Rh1 Ru3(100) slab [Imm2], 4.0 Å thick / DFT-PBEsol / WF: 4.58 eV
CsLiCl2 [P4/nmm], (001) surface, 9.4 Å film / DFT-HSE06 / computed Eg^dir: 6.202 eV
Mg1 Rh8 Y3 [Cm], neutral rhodium vacancy (site 1 of 4), simulation box of 36 atoms / DFT-PBEsol / density of electronic states g(E) within roughly 0.4 eV on either side of the Fermi level: 0.782 states/eV per atom
Ca5 Cu2 In1 [Fmmm], gallium substitutional on indium, substitution level 1/4 / DFT (LDA) / density of electronic states g(E) within roughly 0.4 eV on either side of the Fermi level: 0.692 states/eV per atom
Cu4 Ga8 Y1 [C2/m], neutral copper vacancy, pure-element reservoirs, 26-atom supercell / r²SCAN+D3(BJ) / ΔEf: 0.22 eV
Co1 Sc1 Si2 Ti1(010) slab [C2/m], 7.7 Å thick / r²SCAN+rVV10 / WF: 4.37 eV
Ge3 Hf1 N8 Si2 [R3m], neutral hafnium on the germanium site, simulation box of 28 atoms / DFT-r2SCAN / average outward relaxation of the first-neighbor shell around the defect: 0.101 Å / maximum displacement of a host atom from its unrelaxed position: 0.131 Å
Mg1 Pd2(001) slab [Pnma], 12.2 Å thick / DFT-PBEsol (remark: doubtful) / density of electronic states g(E) within roughly 0.2 eV on either side of the Fermi level: 0.553 states/eV per atom
wolframite-type gallium orthotantalate, phosphorus substitutional on gallium, substitution level 1/4 / DFT-r2SCAN / computed largest energy gap near the Fermi level: 1.881 eV / computed HOMO-LUMO gap: 1.881 eV [observed: undoped GaTaO4 (P2/c): band gap = 4.61 eV (powder, diffuse reflectance)]
Ba3MgTaNbO9 [P3m1], neutral Nb interstitial, 30-atom cell / DFT-HSE06 / computed largest energy gap near the Fermi level: 2.129 eV / computed HOMO-LUMO gap: 1.146 eV / net spin magnetisation per cell: 3 Bohr magnetons / maximum atom-resolved spin moment: 1.353 Bohr magnetons
Mo7 V5(100) slab [C2/m], 19.4 Å thick / r²SCAN+SOC (remark: doubtful: it includes the strain energy of another functional's geometry) / E_surf: 3.01 J/m2
Mg2V2O7 [C2/m], (110) surface, 15.1 Å film / HISS / electron affinity χ: 4.13 eV
Be1 Cd1 Se2 [Pmn2₁] / DFT-PBEsol / lowest zone-center optical phonon frequency (negative if imaginary): 38.16 cm-1
Al4 As5 Ga4 Sb3 [P3m1] / N12 / computed HOMO-LUMO gap: 0.000 eV
Ni1 Si2 Sr1(11-20) slab [R3m], 7.8 Å thick / mBEEF (remark: doubtful: it includes the strain energy of another functional's geometry) / E_surf: 0.86 J/m2
Ir2NiCu2Al5 [Amm2], Cd substituting for Al (next to 6 Al, 6 Cu and 2 Ni), 1 in 20 / DFT-HSE06 (remark: doubtful: it includes the strain energy of another functional's geometry) / substitution energy E_sub: 0.69 eV
Ga1 Ru2 [P2₁/m] / DFT-r2SCAN / a-axis lattice constant: 2.889 Å / b lattice parameter: 4.322 Å / unit cell dimension c: 6.669 Å / calculated density: 11.11 g/cc / mean nearest-neighbor separation: 2.573 Å / Ru–neighbour distance averaged over the 10 closest atoms: 2.660 Å
Cd1 Mg1 S3 Zn1 [Cm], neutral cadmium vacancy, simulation box of 36 atoms / DFT-r2SCAN / average outward relaxation of the first-neighbor shell around the defect: -0.020 Å / maximum displacement of a host atom from its unrelaxed position: 0.108 Å
Fe15 Ni1 [Pm-3m], neutral iron vacancy (site 4 of 4), simulation box of 32 atoms / MS-PBEl / density of electronic states g(E) within roughly 0.4 eV on either side of the Fermi level: 0.793 states/eV per atom / degree of spin polarisation around EF: -30.87 % / maximum atom-resolved spin moment: 2.792 Bohr magnetons
Cr1 Ga1 Mn2 [Fm-3m], neutral manganese vacancy, simulation box of 32 atoms / DFT-PBEsol (remark: doubtful) / density of electronic states g(E) within roughly 0.4 eV on either side of the Fermi level: 0.880 states/eV per atom / degree of spin polarisation around EF: -57.95 %
Al6 Cu1 Ni4 Rh1 [Amm2], neutral nickel on the aluminum site (next to 6 Al, 6 Ni and 2 Rh), simulation box of 24 atoms / optB86b-vdW / density of electronic states g(E) within roughly 0.4 eV on either side of the Fermi level: 0.459 states/eV per atom
B2 Fe5(100) slab [Cmmm], 5.8 Å thick / DFT-PBEsol / magnetic moment: 1.48 μB/atom
S5 Sc6 Se1 [C2/m] / DFT (LDA) / density of electronic states g(E) within roughly 0.4 eV on either side of the Fermi level: 0.524 states/eV per atom
NbMoCr3C2 [Cm] / DFT-r2SCAN / calculated density: 8.164 g/cc / mean nearest-neighbor separation: 2.126 Å / a-axis lattice constant: 8.533 Å / b lattice parameter: 2.921 Å / unit cell dimension c: 6.634 Å / lattice parameter β (conventional cell): 114.8 degrees
Ca6FeN5 [P63/mcm], neutral N interstitial, 24-atom cell / DFT-PBEsol / density of electronic states g(E) within roughly 0.4 eV on either side of the Fermi level: 0.300 states/eV per atom / degree of spin polarisation around EF: -15.12 % / net spin magnetisation per cell: 4.049 Bohr magnetons / maximum atom-resolved spin moment: 1.629 Bohr magnetons
alpha-La₂W₂O₉, barium substitutional on tungsten (5-fold site), substitution level 1/4 / DFT-HSE06 (remark: doubtful) / computed largest energy gap near the Fermi level: 2.567 eV
rutile-type iridium dioxide, arsenic substitutional on oxygen, substitution level 1/16 / MACE-MPA-0 (machine-learned potential) / substitution energy E_sub: 3.91 eV
Ge2 In4 Sr3(010) slab [C2/m], 6.9 Å thick / DFT-HSE06 (remark: doubtful: it includes the strain energy of another functional's geometry) / E_surf: 0.72 J/m2
In1 La2 Zn1(110) slab [P4/mmm], 5.3 Å thick / HSE12 (remark: doubtful: the cells may differ in a second way, such as a distortion that only some of them made, so their differences needn't come from the stated change) / WF: 3.00 eV
Ir1 Ru3 [P-6m2] / DFT-HSE06 / computed band-gap energy: 0.00 eV
Co1 Pt1 Si1(110) slab [F-43m], 5.8 Å thick / DFT-PBEsol / density of electronic states g(E) within roughly 0.2 eV on either side of the Fermi level: 0.879 states/eV per atom / degree of spin polarisation around EF: -61.30 % / maximum atom-resolved spin moment: 0.998 Bohr magnetons
Hf1 Ir4 Zn2 Zr1 [P4/mmm], scandium substitutional on zirconium, substitution level 1/4 / r²SCAN+SOC (remark: doubtful) / density of electronic states g(E) within roughly 0.4 eV on either side of the Fermi level: 0.157 states/eV per atom